Q: What does LAK give for TaVCN in R3m?
A: The formation energy from the elements is -0.83 eV/atom.

Q: What does HSE give for SrPbY4O8 in Amm2 (on the lattice of SrPbLa4O8)?
A: The theoretical energy gap is 4.05 eV.

Q: What does GGA-PBEsol give for AgLi5Cl6 in P-3m1, #164 (-4.5% uniaxial strain along [1-100])?
A: The average transverse strain is 1.279 %.

Q: What does GGA-PBEsol give for MgZnSnO4 in Imma (+1% biaxial strain in the (001) plane)?
A: The CBM effective mass is 0.27 m0.

Task: estimate the GGA-PBEsol result for AlB2-type VB2 in P6/mmm, #191.
Answer: formation energy from the elements -0.80 eV/atom
When it is measured, the formation enthalpy is -203.9 kJ/mol (hexagonal).

Task: estimate the PBE+U result for Co3BAsO7 in Cm.
Answer: largest atomic spin magnetic moment 2.730 Bohr magnetons

Task: estimate the RPBE result for Ni2LuB2C in I4/mmm, #139 (remark: doubtful: it includes the strain energy of another functional's geometry).
Answer: formation energy from the elements -0.48 eV/atom

Task: estimate the PET-MAD-S 1.6 (machine-learned potential) result for fluorite-type CoSi2 in Fm-3m (-2% uniaxial strain along [111]).
Answer: atomic volume 12.4 Å3/atom
Experimentally, unstrained CoSi2 (Fm-3m) has a volume of 12.87 Å³/atom (diffraction).